Simulation summary

When hexagonal Al6C12OTa18 (P-62m, #189) (no spin) is calculated with r²SCAN, the formation energy from the elements is -0.65 eV per atom.
When BaCd2O3 (Pmmn) is calculated with r²SCAN, the formation energy from the elements is -1.77 eV per atom.
When cubic Br6Cs2LiSb (Fm-3m, #225) is calculated with r2SCAN+rVV10, the formation energy from the elements is -1.49 eV per atom.
When orthorhombic Ag5O4Si (Pnnm, #58) is calculated with HSEsol, the formation energy from the elements is -0.91 eV per atom.
We ran r²SCAN on triclinic C27HoN27Ti53 (P1, #1) and found that its formation energy from the elements is -1.48 eV per atom.
We ran r²SCAN on Mg3SeS2 (Cc) and found that its formation energy from the elements is -1.58 eV per atom.
We ran r2SCAN+rVV10 on hexagonal Co2SbSe (P-6m2, #187) and found that its formation energy from the elements is -0.06 eV per atom.
When Ba(SCN)2 (C2/c) is calculated with r2SCAN+rVV10, the formation energy from the elements is -0.60 eV per atom.
We ran HSE on β-silicon nitride and found that its formation energy from the elements is -1.19 eV per atom. Measurements on it find a formation enthalpy of -828 kJ/mol, or -1.226 eV/atom (powder, 298.15 K, fluorine combustion calorimetry).
When tetragonal BeS4Zn3 (I-42m, #121) is calculated with r2SCAN+rVV10, the formation energy from the elements is -1.03 eV per atom.
When triclinic Ag16AuCu8O32P7 (P1, #1) is calculated with r²SCAN, the formation energy from the elements is -1.10 eV per atom.
We ran r2SCANh on CaGaP (Pnma) and found that its formation energy from the elements is -0.95 eV per atom.